compound  symmetry  case  method  volume per atom [Å3/atom]  experiment
ordered CdSe0.5Te0.5  P-6m2, no. 187  -  DFT-PBEsol  25  -
PtNiCu2Al4  Pmmm, no. 47  +2% biaxial strain in the (001) plane  DFT-PBE  14  -
SnWO5  I4mm, no. 107  -  LDA+U  18  -
wurtzite CdO  P63mc  -  PBE+D3  17  CdO (Fm-3m): volume 12.95 Å³/atom (diffraction)
SrBaPb2S6  I-42m, no. 121  -  DFT-PBEsol  28  -
In  I4/mmm, no. 139  -  DFT-PBE  28  volume 26.14 Å³/atom (diffraction)
Tl2Ga2Se3Te  P3m1  -  PBE+D3(BJ)  28  -
ZrGeSiS6  P2, no. 3  -  SevenNet-l3i5 (machine-learned potential)  34  -
ordered Zr0.5Ti0.5Se2  I-4m2, no. 119  +1.5% uniaxial strain along [100]  GFN1-xTB (tight binding)  23  unstrained Zr0.5Ti0.5Se2 (P2/m): volume 23.13 Å³/atom (diffraction)
V2H  C222, no. 21  -0.8% biaxial strain in the (100) plane  DFT-PBE  10  -
ordered Hf0.5Ti0.5O2  P-4m2, no. 115  at 6 GPa  DFT-r2SCAN  10  -
matlockite-type SrFCl  P4/nmm  -  WC  19  volume 19.74 Å³/atom (diffraction)
Sn  R-3  -  DFT-PBEsol  30  Sn (I41/amd): volume 27.05 Å³/atom (diffraction)
AgCu2Sb2  P-3m1, no. 164  at 2 GPa  DFT-PBE  19  -
delafossite CuRhO2  R-3m  -  vdW-DF-cx  12  volume 11.71 Å³/atom (diffraction)
BiNbBr8  C2/m, no. 12  +0.75% biaxial strain in the (001) plane  PBE+D3(BJ)  32  -
HfSe2  Pca21, no. 29  -  PBE+D3(BJ)  22  -
LiH2N  P-421m, no. 113  -  PBE+D3(BJ)  7  LiH2N (I-4): volume 8.13 Å³/atom (diffraction)
Cr4GaAlC2  P-6m2, no. 187  -  DFT-PBEsol  11  -
FeTaP2Cl2  P-6m2, no. 187  -  PBE+D3(BJ)  17  -
CdZnSeTe  P3m1, no. 156  -  DFT-PBEsol  28  -
6H-SiC  P63mc  -  Tersoff (force field)  10  volume 10.36 Å³/atom (6-layer polytype, diffraction)
MgZrOs2C4  P4mm, no. 99  +2% biaxial strain in the (110) plane  CHGNet 0.3.0 (machine-learned potential)  12  -
alpha-cristobalite-like CO2  P41212, no. 92  -  MACE-MPA-0 (machine-learned potential)  8  CO2 (Pa-3): volume 14.82 Å³/atom (150 K, diffraction)
LaAlO3  P3m1, no. 156  -  SevenNet-0 (machine-learned potential)  14  LaAlO3 (Pm-3m): volume 11.11 Å³/atom (diffraction)
Pb2HfTaO6  P4/mmm, no. 123  -0.5% biaxial strain in the (001) plane  DFT-PBEsol  13  -
Sr2HgCrS4  P4/mmm  -  DFT-PBEsol  27  -
ordered Si0.5Sn0.5  Cm, no. 8  -  DFT-PBEsol  27  -
ilmenite LiNbO3  -  +2.4% biaxial strain in the (10-10) plane  PET-OMAD-S (machine-learned potential)  11  unstrained LiNbO3 (R-3): volume 11.26 Å³/atom (diffraction)
Pb2SrIrO6  Fm-3m, no. 225  -  DFT (LDA)  15  -
CuZn3SbO6  R-3c, no. 167  -  DFT-PBEsol  12  -
CaZn2PAs  P3m1, no. 156  -  DFT-PBEsol  19  -